formula & space group & method & cell volume per atom [Å³ per atom] & observed \\
\hline
kagome iron monostannide & P6/mmm, No. 191 & r²SCAN & 18.4 & volume = 18.15 Å³/atom (diffraction) \\
Sr$_{2}$O(CN$_{2}$) & R$\bar{3}$m, No. 166 & r²SCAN & 16.9 & - \\
lead(II) iodide (PbI$_{2}$) & Pnma, No. 62 & r2SCAN+rVV10 & 38.2 & PbI2 (R-3m): volume = 41.84 Å³/atom (diffraction) \\
SrYS$_{2}$ & Fd$\bar{3}$m, No. 227 & r²SCAN & 23.8 & - \\